Computed values

Mn<sub>2</sub>PBiS<sub>6</sub>, atomically thin sheet by DFT (PBE) => density of states within about 0.2 eV of the Fermi level 0.359 states/eV per atom, spin polarisation near the Fermi level 96.68 %, largest spin moment on one atom 3.692 μB
SrFePt (Imma), uniaxially strained by +2.4% along [100] by DFT (PBEsol) => density of states within about 0.2 eV of the Fermi level 0.830 states/eV per atom, spin polarisation near the Fermi level -56.23 %, largest spin moment on one atom 2.651 μB, energy relative to the unstrained cell 3.354 meV/atom, uniaxial stress, positive in tension 2.199 GPa
BiNiO3 (P4mm) by RPBE => density of states within about 0.2 eV of the Fermi level 0.336 states/eV per atom
TiWSi<sub>4</sub> (Amm2) by MS2 => density of states within about 0.2 eV of the Fermi level 0.547 states/eV per atom
PtNiSi<sub>2</sub> (Pmn2<sub>1</sub>), +0.8% equibiaxial strain in (100) by revPBE => density of states within about 0.2 eV of the Fermi level 0.312 states/eV per atom
TaWS<sub>2</sub>Se<sub>2</sub> (P3m1), -1.2% equibiaxial strain in (0001) by DFT (PBE) => density of states within about 0.2 eV of the Fermi level 0.421 states/eV per atom
RhCuAl4 (I422), -1% uniaxial strain along [001] by DFT (PBE) (remark: doubtful: the k-mesh, or the interpolation on it, may be too coarse) => density of states within about 0.2 eV of the Fermi level 0.364 states/eV per atom
ScSbSeTe<sub>2</sub> (R3m), -2% equibiaxial strain in (0001) by r2SCAN+rVV10 (remark: doubtful) => density of states within about 0.2 eV of the Fermi level 0.016 states/eV per atom
LiTi3S6 (P-3m1) by PBE+D3(BJ) => density of states within about 0.2 eV of the Fermi level 0.360 states/eV per atom, shear modulus (Hill average) 39.75 GPa, Young's modulus (Hill average) 95.60 GPa, elastic constant C11 156.5 GPa, elastic constant C12 32.57 GPa, elastic constant C13 15.00 GPa
FeRhPtAl (Pmmm), P = 3 GPa by optB88-vdW => density of states within about 0.2 eV of the Fermi level 0.796 states/eV per atom, mean Fermi velocity 2.833 10⁵ m/s, spin polarisation near the Fermi level -73.32 %, largest spin moment on one atom 2.997 μB
Au<sub>7</sub>Cu (C2/m), +1% equibiaxial strain in (100) by DFT (PBEsol) (remark: doubtful: the k-mesh, or the interpolation on it, may be too coarse) => density of states within about 0.2 eV of the Fermi level 0.264 states/eV per atom
CuPt-ordered Ga<sub>2</sub>AsSb, uniaxially strained by -3% along [1-100] by DFT (LDA) => density of states within about 0.2 eV of the Fermi level 0.024 states/eV per atom, energy relative to the unstrained cell 6.905 meV/atom, uniaxial stress, positive in tension -2.922 GPa
Hg<sub>3</sub>Zn (Pm-3m) by DFT (PBEsol) => density of states within about 0.2 eV of the Fermi level 0.330 states/eV per atom
SnTe (Pnma) by vdW-DF-cx => density of states within about 0.2 eV of the Fermi level 0.031 states/eV per atom
Ca<sub>2</sub>MgOsO<sub>6</sub> (Fm-3m), lattice parameters set to Sr<sub>2</sub>MgOsO<sub>6</sub> values by DFT (PBEsol) => density of states within about 0.2 eV of the Fermi level 0.411 states/eV per atom, spin polarisation near the Fermi level 41.85 %, largest spin moment on one atom 1.124 μB
PtNi<sub>3</sub>Al<sub>4</sub> (P4/mmm), +1.8% shear deformation between [001] and [110] by LDA (VWN) => density of states within about 0.2 eV of the Fermi level 0.405 states/eV per atom
NaTi<sub>2</sub>O<sub>3</sub> (P-3m1) by DFT (LDA) => density of states within about 0.2 eV of the Fermi level 0.342 states/eV per atom
Mn<sub>2</sub>AlB<sub>2</sub> MAB phase (Cmmm) by MS2 => density of states within about 0.2 eV of the Fermi level 0.364 states/eV per atom, largest spin moment on one atom 0.002 μB [measured: ordered moment = 0.71 μB (for Mn, at 1.6 K, by neutron diffraction)]
WNbCSi (R3m) by DFT (r2SCAN) => density of states within about 0.2 eV of the Fermi level 0.746 states/eV per atom, mean Fermi velocity 4.055 10⁵ m/s
Nb<sub>3</sub>Ta<sub>3</sub>PtAl (R3), +2.25% biaxial (0001) strain at constant perpendicular cell length by DFT (PBEsol) => density of states within about 0.2 eV of the Fermi level 1.346 states/eV per atom, energy relative to the unstrained cell 22.49 meV/atom, mean in-plane stress, positive in tension 9.360 GPa
ThRh2 (P63/mmc) by DFT (r2SCAN) => density of states within about 0.2 eV of the Fermi level 0.251 states/eV per atom
WVSeTe3 (P3m1) by DFT (PBE) => density of states within about 0.2 eV of the Fermi level 0.273 states/eV per atom, spin polarisation near the Fermi level -39.89 %, largest spin moment on one atom 1.140 μB
Co<sub>5</sub>Pt<sub>2</sub>Cu (P3m1), +0.5% equibiaxial strain in (0001) by DFT (LDA) => density of states within about 0.2 eV of the Fermi level 0.909 states/eV per atom, spin polarisation near the Fermi level -58.65 %, largest spin moment on one atom 1.819 μB
rutile WO<sub>2</sub> by LDA (VWN) => density of states within about 0.2 eV of the Fermi level 0.266 states/eV per atom